First-principles data

| compound | space group | case | functional | remark | result | expt. |
|---|---|---|---|---|---|---|
| orthorhombic MnPtNi4 | Cmmm | ε_[100] = -1.5%, uniaxial | HSE06 | - | net magnetization 1.3 Bohr magnetons per atom | - |
| monoclinic Cs2SrPb2Se4 | C2/m | (001) in-plane biaxial strain of -0.5% | optPBE-vdW | - | volume 38 Å³/atom | - |
| tetragonal LiRbNa2S2 | P4mm | - | r²SCAN | - | CBM effective mass 0.35 m_0 | - |
| tetragonal TiO2 | I4/m | in the GeO2 lattice | DD-r2SCANH | - | calculated smallest valence-to-conduction band gap at the same k-point 5.133 eV | unstrained TiO2 (anatase, I41/amd): smallest direct gap 3.98 eV (experiment quoted from earlier work) |
| hexagonal TeAsBr | P63mc | - | rVV10 | - | C13 18.24 GPa; C33 40.71 GPa; C44 14.49 GPa; isotropic Poisson ratio (VRH) 0.270 | - |
| trigonal Fe2Al3 | P-3m1 | - | PBEsol | - | mean density of states in a window of roughly ±0.4 eV centred on E_F 0.757 states/eV per atom; largest on-site spin moment 1.678 Bohr magnetons | - |
| hexagonal YTlSe2 | P63/mmc | - | PET-OMAD-S (machine-learned potential) | - | C44 22.43 GPa; isotropic Poisson ratio (VRH) 0.280; polycrystalline P-wave velocity 3.249 km/s; v_t (polycrystal) 1.797 km/s; Debye temperature derived from elastic moduli 196.8 K | - |
| cubic SrCaAuP | F-43m | - | PBEsol | - | C44 20.60 GPa; isotropic Poisson ratio (VRH) 0.277; polycrystalline P-wave velocity 3.882 km/s; v_t (polycrystal) 2.155 km/s; Debye temperature derived from elastic moduli 249.0 K | - |
| ScCo3B | Pm-3m | - | BEEF-vdW | - | C44 74.44 GPa; largest on-site spin moment 0.440 Bohr magnetons; isotropic Poisson ratio (VRH) 0.267; polycrystalline P-wave velocity 6.839 km/s; v_t (polycrystal) 3.859 km/s; Debye temperature derived from elastic moduli 565.3 K | - |
| rhombohedral FeCr2SnO6 | R3 | - | MACE-MPA-0 (machine-learned potential) | - | volume 11 Å³/atom | - |
| tetragonal Ga2Se2Te | I41md | (100) in-plane biaxial strain of +3% | MS1 | - | calculated smallest valence-to-conduction band gap at the same k-point 1.767 eV | - |
| orthorhombic Li3Ti3Ir3SnSi2 | Imm2 | - | r²SCAN | - | formation energy from the elements -0.9 eV atom⁻¹ | - |
| hexagonal PdZn5 | P-62m | - | r²SCAN | - | lattice parameter a 4.737 Å; unit cell dimension c 4.298 Å; ρ 8.616 g/cc; mean nearest-neighbour distance 2.666 Å | - |
| monoclinic La2Si2O7 | C2/m | in the La2Ti2O7 lattice | PBEsol | without LO-TO splitting | top zone-centre optical mode 920 1/cm | - |
| trigonal MgYAu2Cd2 | P-3m1 | (0001) in-plane biaxial strain of +1% | MS-PBEl | - | mean density of states in a window of roughly ±0.2 eV centred on E_F 0.452 states/eV per atom; total energy per atom referenced to zero strain 2.827 meV per atom; mean biaxial stress (tension positive) 2.006 GPa | - |
| orthorhombic Rb3K2I5 | Immm | - | LDA | - | directionally averaged hole effective mass (harmonic mean) 0.882 m_0 | - |
| Ba8Si3GeO16 | Pm | - | HSE06 | - | formation energy from the elements -3.0 eV atom⁻¹ | - |
| B2 CoFe | - | - | MEAM (force field) | - | volume 12 Å³/atom | volume 11.66 Å³/atom (diffraction) |
| Cs2NaFeCl6 double perovskite | - | +1.5% [001]/[110] shear strain | PBEsol | - | net magnetization 0.5 Bohr magnetons per atom | - |
| tetragonal zircon BiVO4 | - | ε_[100] = +1.6%, uniaxial | PBEsol | - | calculated smallest valence-to-conduction band gap at the same k-point 2.616 eV | - |
| tetragonal GaAl2N3 | I-4m2 | biaxially strained by -3% in the (001) plane, cell otherwise fixed | PBEsol | - | total energy per atom referenced to zero strain 28.72 meV per atom; mean biaxial stress (tension positive) -14.95 GPa | - |
| rhombohedral Cs2Sn2O3 | R-3m | - | PBEsol | - | bulk modulus 25 GPa | - |
| Sr2Ge | Fm-3m | - | PBEsol | - | G_VRH 17.75 GPa; Hill-averaged Young's modulus 44.48 GPa; C11 65.99 GPa; C12 12.00 GPa; C44 13.33 GPa | - |
| orthorhombic Y2Si3Al3 | Pmmm | - | optB88-vdW | - | volume 19 Å³/atom | - |
| rhombohedral Ta2Cr3Mn | R-3m | - | MACE-MPA-0 (machine-learned potential) | - | volume 14 Å³/atom | - |
| hexagonal MgSn5 | P-62m | - | HISS | - | mean density of states in a window of roughly ±0.2 eV centred on E_F 0.486 states/eV per atom | - |
| Zr8Pd | I4/mmm | - | HISS | - | mean density of states in a window of roughly ±0.2 eV centred on E_F 1.184 states/eV per atom | - |
| tetragonal CaAgIn | I4/mmm | in the CaMgIn lattice | r²SCAN | - | mean density of states in a window of roughly ±0.2 eV centred on E_F 0.558 states/eV per atom; direction-averaged ω_p 4.809 eV; intraband plasma frequency ω_p (E ∥ ab) 5.548 eV; intraband plasma energy for polarisation parallel to the c axis 2.799 eV; ρ_0λ averaged over transport directions 14.73 10⁻¹⁶ Ω m²; bulk resistivity × MFP, basal plane 11.46 10⁻¹⁶ Ω m² | - |
| monoclinic Ca4Si2Se7S | Pm | (100) in-plane biaxial strain of -0.8% | HSE06 | - | calculated smallest valence-to-conduction band gap at the same k-point 3.327 eV | - |
| tetragonal MgInZr8Au2 | I4/mmm | - | HSE06 | without LO-TO splitting | top zone-centre optical mode 263 1/cm | - |
| monoclinic Li2LaBiSe2S2 | P2/m | - | DD-r2SCANH | - | calculated energy gap 2.3 eV | - |
| cubic SrTiO3 | Pm-3m | - | PBEsol | - | calculated smallest valence-to-conduction band gap at the same k-point 2.193 eV | smallest direct gap 3.77 eV (cubic perovskite, single crystal, 300 K, spectroscopic ellipsometry) |